Simulation summary

r2SCAN run on Pt3Ge [I4/mcm], at 6 GPa finished: volume = 14.9 Å³/atom
HSE03 run on NiAs-type BeTe [P6_3/mmc, #194], at 20 GPa finished: volume = 15.7 Å³/atom
r2SCAN run on V2W7 [P-3m1, #164] finished: volume = 15.4 Å³/atom
PBEsol run on BaZnSb2 [P4/nmm, #129], +1.6% biaxial strain in the (001) plane finished: volume = 29.4 Å³/atom
HSE06 run on NpP [Pm-3m, #221] finished: volume = 21.2 Å³/atom
SevenNet-l3i5 (machine-learned potential) run on Gd2CN2O2 [P-3m1] finished: volume = 14.8 Å³/atom
r2SCAN run on TaNbAu8Ag2 [P4/mmm, #123], +1.5% uniaxial strain along [001] finished: volume = 17.5 Å³/atom
PBEsol run on Cs4Pb2Cl4IBr3 [Amm2] finished: volume = 40.6 Å³/atom
MACE-MPA-0 (machine-learned potential) run on Ti2V6SiGe3 [C2, #5] finished: volume = 14.4 Å³/atom
r2SCAN+rVV10 run on Fe2Cu4SeS3 [Cm] finished: volume = 13.5 Å³/atom
r2SCAN run on SrEuAg4Sn4 [P4mm, #99] finished: volume = 25.1 Å³/atom
Tersoff (force field) run on wurtzite BeO [P63mc], -3.6% uniaxial strain along [1-100] finished: volume = 7.2 Å³/atom [experiment: unstrained BeO (P63mc): volume 6.90 Å³/atom (diffraction)]
PBEsol run on MnIrBi3 [Cmmm, #65] finished: volume = 24.3 Å³/atom
MACE-MPA-0+D3(BJ) (machine-learned potential) run on Ba3W2O9 [R-3m, #166], at 3 GPa finished: volume = 14.2 Å³/atom [experiment: Ba3W2O9 (R-3c) at ambient pressure: volume 14.77 Å³/atom (diffraction)]
LDA run on NaBaP [F-43m, #216] finished: volume = 30.6 Å³/atom [experiment: NaBaP (P-62m): volume 28.37 Å³/atom (diffraction)]
HSE06 run on Cs2NaSbO4 [I-4], at 2 GPa finished: volume = 20.8 Å³/atom
SCAN+rVV10 run on SbPS [P4/nmm] finished: volume = 19.9 Å³/atom
r2SCAN+rVV10 run on MoVPt2Te8 [P2, #3] (remark: doubtful) finished: volume = 26.4 Å³/atom
PBEsol run on MgZrO3 [P4mm, #99] finished: volume = 13.9 Å³/atom
PET-OMat-S (machine-learned potential) run on FeCo3 [Pmmn] finished: volume = 11.0 Å³/atom
PBEsol run on Nb11Cr [Cmmm] finished: volume = 17.0 Å³/atom
r2SCAN run on HfZrCo2B6 [C2/m, #12] finished: volume = 9.2 Å³/atom
r2SCAN+D3(BJ)+SOC run on Cd2Al3 [P-3m1, #164] finished: volume = 20.8 Å³/atom
MACE-MPA-0 (machine-learned potential) run on AlBiS [Cmc2_1, #36], -1% biaxial strain in the (001) plane finished: volume = 27.6 Å³/atom